Q: What does optB88-vdW give for a sheet of WMoSe4 (Pmmn) (2 layers)?
A: The electron affinity (EA) is 4.0 eV.

Q: What does DFT-LDA give for the (010) surface plane of BAlN2 (Pmn2_1) (t_film = 10.1 Å)?
A: The electron affinity (EA) is 4.8 eV.

Q: What does GGA-PBE give for the (010) surface plane of ordered Ge0.5Si0.5O2 (Cmmm) (t_film = 6.1 Å)?
A: The electron affinity (EA) is 5.9 eV.

Task: estimate the GGA-PBEsol result for the (110) surface of chalcopyrite CuAlSe2 (I-42d) (3.9 Å film).
Answer: electron affinity (EA) 3.4 eV

Task: estimate the PBE0@PBE result for a freestanding sheet of CdZnCl2Br2 (Cm) (number of layers: 1).
Answer: electron affinity (EA) 2.9 eV

Q: What does HSE06@PBE give for the (100) surface plane of alpha-PbO2-type germanium dioxide (t_film = 4.4 Å)?
A: The electron affinity (EA) is 5.6 eV.

Q: What does revTPSS give for the (11-20) surface plane of BAlP2 (R3m) (t_film = 5.3 Å)?
A: The electron affinity (EA) is 3.9 eV.

Task: estimate the GGA-PBEsol result for a freestanding sheet of Al3BN4.
Answer: electron affinity (EA) 2.4 eV

Task: estimate the GGA-PBE result for a film, in (110) orientation, of ordered Sc0.5In0.5N (around 9 Å thick, {100} surface in the parent cubic setting).
Answer: electron affinity (EA) 3.6 eV

Task: estimate the HSE06 hybrid DFT result for the (11-20) surface plane of HgCdSeTe (R3m) (t_film = 6.8 Å).
Answer: electron affinity (EA) 4.0 eV

Q: What does GGA-PBEsol give for the (11-20) surface plane of Pb4SnTe5 (R-3m) (t_film = 9.1 Å)?
A: The electron affinity (EA) is 4.0 eV.

Task: estimate the r2SCAN+SOC result for a film, in (110) orientation, of strontium fluoride (thickness ~8 Å, Pb replacing the outermost Sr atoms).
Answer: electron affinity (EA) 2.0 eV

Task: estimate the PBE+D3(BJ) result for the (11-20) surface of GaAlN2 (R-3m) (8.8 Å film).
Answer: electron affinity (EA) 4.2 eV

Task: estimate the optB88-vdW result for the (11-20) surface plane of zinc silicon nitride (R3m) (t_film = 9.2 Å).
Answer: electron affinity (EA) 4.2 eV

Task: estimate the HSE06 hybrid DFT result for the (110) surface plane of LaOBiTe2 (P4/nmm) (t_film = 8.5 Å).
Answer: electron affinity (EA) 3.9 eV

Task: estimate the rev-vdW-DF2 result for a sheet of HfZr3Se8 (P-3m1) (1 layer).
Answer: electron affinity (EA) 5.4 eV

Q: What does r2SCAN meta-GGA give for the (110) surface plane of cristobalite-like germanium diselenide (I-42d) (t_film = 6.1 Å)?
A: The electron affinity (EA) is 4.3 eV.

Task: estimate the revPBE result for the (010) surface plane of Ga3AlP2As2 (Cm) (t_film = 9.8 Å).
Answer: electron affinity (EA) 4.3 eV

Task: estimate the r2SCAN+D3(BJ)-ATM result for a freestanding sheet of Zr4N4Cl3Br (remark: doubtful).
Answer: electron affinity (EA) 4.5 eV

Task: estimate the GGA-PBEsol result for a film, in (100) orientation, of hafnium oxide (~10 Å thick).
Answer: electron affinity (EA) 2.9 eV

Experimentally, SnSe (orthorhombic (GeS-type, Pnma)) has an electron affinity of 4.03 eV ((100) face, photoemission plus optical absorption).
Q: What does RPBE+SOC give for a freestanding sheet of α-tin selenide (Pnma) (number of layers: 1)?
A: The electron affinity (EA) is 3.2 eV.

Task: estimate the WC result for the (010) surface plane of In3PAs2 (Imm2) (t_film = 19.0 Å).
Answer: electron affinity (EA) 4.2 eV

Task: estimate the B3LYP result for the (110) surface plane of cadmium pyrovanadate (C2/m) (t_film = 11.1 Å).
Answer: electron affinity (EA) 4.0 eV

Q: What does PW91 give for the (100) surface plane of Cs2Se3 (Cmc2_1) (t_film = 8.1 Å)?
A: The electron affinity (EA) is 3.3 eV.

Task: estimate the rev-vdW-DF2 result for the (11-20) surface plane of CaCuP (P6_3/mmc) (t_film = 6.1 Å).
Answer: electron affinity (EA) 3.9 eV

Q: What does GGA-PBEsol give for a (110) film of LiAlF4 (about 9 Å thick, with H for the outermost F)?
A: The electron affinity (EA) is 2.0 eV.

Q: What does GGA-PBE give for the (001) surface of MgHf2O5 (Cmcm) (5.2 Å film)?
A: The electron affinity (EA) is 2.3 eV.

Task: estimate the DFT-LDA result for the (11-20) surface plane of ordered Cd0.2Zn0.8Te (R3m) (t_film = 4.3 Å).
Answer: electron affinity (EA) 3.0 eV

Task: estimate the HSE03 result for a film, in (110) orientation, of lithium iodide (thickness ~10 Å, Ag replacing the outermost Li atoms).
Answer: electron affinity (EA) 3.7 eV

Q: What does revPBE+D3(BJ) give for the (11-20) surface plane of ordered InP0.5Sb0.5 (R3m) (t_film = 8.9 Å)?
A: The electron affinity (EA) is 3.9 eV.

Task: estimate the r2SCAN meta-GGA result for the (11-20) surface plane of CaCd2P2 (P-3m1) (t_film = 8.6 Å).
Answer: electron affinity (EA) 3.4 eV

Task: estimate the GGA-PBE result for the (110) surface plane of lithium metaborate (I-42d) (t_film = 8.9 Å).
Answer: electron affinity (EA) 1.0 eV